Calculated properties

Q: What does r²SCAN+D3(BJ) give for monoclinic Al1 Ga2 Te3 (C2/m)?
A: The unit-cell edge length a is 17.78 angstrom, the unit-cell parameter b is 4.091 angstrom, the lattice parameter c is 10.64 angstrom, the theoretical density is 4.923 g/cm³, the mean nearest-neighbour (NN) spacing is 2.552 angstrom and the interaxial angle β in the conventional cell is 106.6 deg.

Task: estimate the DFT-LDA result for orthorhombic Cu1 In1 Mg2 (Cmmm) (remark: without LO-TO splitting).
Answer: highest Γ-point phonon frequency 328 cm-1

Task: estimate the PET-OMAD-S (machine-learned potential) result for trigonal B1 Ga5 N6 (P3m1).
Answer: E_form -0.54 eV per atom

Task: estimate the r²SCAN+rVV10 result for trigonal S7 Se1 Sn2 Ta2 (P3m1).
Answer: lowest zone-centre optic mode frequency (negative when imaginary) 17.48 cm-1

As measured, AgAlS2 (I-42d) at ambient pressure has a band gap of 3.13 eV (single crystal, room-temperature gap).
Task: estimate the HSE06 hybrid DFT result for AgAlS2 (Pna21) (at 4 GPa).
Answer: theoretical band-gap energy 3.42 eV

Q: What does r²SCAN+D3(BJ)-ATM give for monoclinic Bi2 Br1 I1 Mg2 S4 (Cm) (remark: doubtful: it includes the strain energy of another functional's geometry)?
A: The E_form is -1.13 eV per atom.

Q: What does DFT (PBEsol) give for orthorhombic As1 La1 Pd2 Sb1 (Cmcm) (in the LaMn2SbAs lattice)?
A: The DOS within ~0.2 eV of EF is 0.750 states/eV per atom.

Task: estimate the DFT (PBEsol) result for BaSeBr (Immm) (remark: doubtful).
Answer: hole effective mass mh* harmonically averaged over directions 1.910 m₀

Q: What does r2SCAN meta-GGA give for Li2LaInO4 (I-42m)?
A: The theoretical density is 5.496 g/cm³, the mean nearest-neighbour (NN) spacing is 2.060 angstrom, the unit-cell edge length a is 5.404 angstrom, the lattice parameter c is 6.861 angstrom and the mean distance between the indium site and the 4 closest atoms is 2.067 angstrom.

As measured, unstrained Al2O3 (R-3c) has an exciton binding of 0.13 eV (from a model of the critical points, by vacuum ultraviolet spectroscopy). As measured, unstrained Al2O3 (sapphire, R-3c) has a refractive index of 1.762 (mean index).
Q: What does HSE06+BSE give for theta-Al2O3 (ε_biax = +2% in the (001) plane, all other strains zero)?
A: The EB of the lowest-lying direct exciton is 0.519 eV, the first bright exciton energy EX is 5.887 eV and the n at 589 nm including e–h interaction is 1.774.

Q: What does DFT (PBEsol) give for PtIn2 (Fm-3m) (remark: without LO-TO splitting)?
A: The highest Γ-point phonon frequency is 139 cm-1.

Q: What does LAK give for Pb3CdTe4 (C2/m) (remark: doubtful: it includes the strain energy of another functional's geometry)?
A: The E_form is -0.43 eV per atom.

Task: estimate the DFT (PBEsol) result for rhombohedral Al2 Ga2 In1 Sb5 (R3m) (remark: doubtful: the gap is so narrow that the bands may be crossed or inverted).
Answer: theoretical band-gap energy 0.08 eV

Q: What does HSE06 hybrid DFT give for cubic As4 S8 Si1 (F-43m) (2 GPa)?
A: The theoretical band-gap energy is 1.62 eV.

Task: estimate the r2SCAN meta-GGA result for orthorhombic Pd5 V1 (Cmmm).
Answer: unit-cell edge length a 3.880 angstrom, unit-cell parameter b 11.64 angstrom, lattice parameter c 3.893 angstrom, theoretical density 11.01 g/cm³ and mean nearest-neighbour (NN) spacing 2.708 angstrom

Task: estimate the r2SCAN meta-GGA result for AgAu2 (C2/m).
Answer: atomic volume 17.4 A^3/atom